When CuFeS2 (I-42d) is measured, the band gap is 0.53 eV (chalcopyrite). r²SCAN+D4 gives CuFeS$_2$ (copper iron disulfide) [I$\bar{4}$2d] a theoretical E$_g$ of 0.46 eV.

DFT (r2SCAN) predicts that CsH$_2$PO$_4$ (caesium dihydrogen phosphate) [P2$_1$/m] has an elastic modulus C$_{33}$ of 37.2 GPa, an elastic modulus C$_{44}$ of 10.5 GPa and an elastic modulus C$_{66}$ of 8.7 GPa.

As measured, BeSe (F-43m) has a = 5.139 Å (sphalerite, 298 K). hybrid DFT (HSE06) predicts that zinc blende beryllium selenide has an a-axis length of 5.154 Å.

revPBE+D3 predicts that EuKPSe$_4$ [P2$_1$/m] has an E$_{form}$ of -0.99 eV atom⁻¹.

DFT (PBE) gives B19 PdTi [Pmma] an E$_{form}$ of -0.55 eV atom⁻¹.

revPBE+D3 predicts that wolframite-type MgWO4 [P2/c] (remark: the highest polar mode's) has a TO(Γ) frequency of 851 cm⁻¹.

Experimentally, FeTiO3 (R-3) has a volume of 10.53 Å³/atom (diffraction). RPBE gives ilmenite (iron titanium trioxide) a volume of 10.9 Å³/atom.

When Ti2Ga (P63/mmc) is measured, the volume is 16.15 Å³/atom (diffraction). BEEF-vdW gives Ti2Ga [P63/mmc] a volume of 16.2 Å³/atom.

In experiments on Cu2MnIn (Fm-3m), the saturation moment per atom is 1 μB. SCAN predicts that Cu2MnIn [Fm-3m] has a total magnetic moment per atom of 1.01 Bohr magnetons per atom.

DFT (r2SCAN) predicts that Ag$_6$Mo$_{10}$O$_{33}$ [P$\bar{1}$] has an E$_{form}$ of -1.74 eV atom⁻¹.

HSE06+D3 predicts that orthorhombic perovskite neodymium gallium oxide (remark: without LO-TO splitting) has a maximum zone-center phonon frequency (no LO-TO splitting) of 730 cm⁻¹.

OFR2 predicts that B2 ruthenium monoaluminide [Pm$\bar{3}$m] has an elastic modulus C$_{33}$ of 339 GPa, an elastic modulus C$_{44}$ of 133 GPa and an elastic modulus C$_{66}$ of 133 GPa.

rVV10 predicts that Pb2NbO2(SeO3)2Cl [P21] has an a-axis length of 8.534 Å, a b-axis length of 5.486 Å, a cell parameter along the c axis of 10.797 Å and a β angle of 111.26 °.

Experimentally, CsTa3O6(SeO3)2 (P-3m1) has a = 5.515, c = 10.571 Å (293 K, diffraction). rVV10 predicts that CsTa3O6(SeO3)2 [P-3m1] has an a-axis length of 5.626 Å and a cell parameter along the c axis of 10.431 Å.

Measurements on InAs (F-43m) find a Debye temperature of 249 K (sphalerite). hybrid DFT (HSE06) gives zinc-blende InAs [F-43m] a Θ$_D$ of 252 K.

As measured, SrClF (P4/nmm) has a C33 of 76.8 GPa (ultrasonic and Brillouin scattering), a C44 of 28.7 GPa (ultrasonic and Brillouin scattering) and a C66 of 31.5 GPa (ultrasonic and Brillouin scattering). hybrid DFT (HSE06) gives matlockite-type SrClF [P4/nmm] an elastic modulus C$_{33}$ of 68.0 GPa, an elastic modulus C$_{44}$ of 26.3 GPa and an elastic modulus C$_{66}$ of 28.1 GPa.

Experiment gives USi3 (Pm-3m) a formation enthalpy of -130.5 kJ/mol (cubic, 298 K). AM05 predicts that USi3 [Pm-3m] has an E$_{form}$ of -0.49 eV atom⁻¹.

Experiment gives UAs2 (P4/nmm) a volume of 21.15 Å³/atom (diffraction). PET-OMATPES (a learned potential that was trained on r²SCAN), at its own relaxed structure and not DFT's gives UAs$_2$ (uranium diarsenide) [P4/nmm] a volume of 21.9 Å³/atom.

rev-vdW-DF2 predicts that CaMgSi [Pnma] has a longitudinal sound speed c$_l$ of 6.89 km/s, a transverse speed of sound of 4.29 km/s and a Θ$_D$ of 497 K.

Experimentally, NbO2 (I41/a) has an electronic permittivity of 7.4 (low-temperature tetragonal, along c, 298 K, IR reflectance oscillator fit). B3LYP gives alpha-niobium(IV) oxide [I4$_1$/a] an optical dielectric constant of 6.88.

Experiment gives TaPd3 (I4/mmm) a = 3.88, c = 7.978 Å (D022). DFT (PBEsol) predicts that D022 TaPd3 [I4/mmm] has an a-axis length of 3.875 Å and a cell parameter along the c axis of 7.956 Å.

vdW-DF2 gives α-trimagnesium dibismuthide (remark: from a calculation that gave no moduli) an elastic modulus C$_{11}$ of 48.9 GPa, an elastic modulus C$_{12}$ of 25.5 GPa, an elastic modulus C$_{13}$ of 12.1 GPa, an elastic modulus C$_{33}$ of 54.8 GPa, an elastic modulus C$_{44}$ of 3.0 GPa and an elastic modulus C$_{66}$ of 11.7 GPa.

Measurements on NaBr (Fm-3m) find a band gap of 7.5 eV (NaCl structure). LC-ωPBE gives NaCl-type sodium bromide (on the r2SCAN+rVV10 structure) a theoretical lowest direct bandgap of 10.59 eV.

As measured, LaCuOS (P4/nmm) has a volume of 17.00 Å³/atom (diffraction). BEEF-vdW predicts that LaCuOS (lanthanum copper oxysulfide) [P4/nmm] has a volume of 17.4 Å³/atom.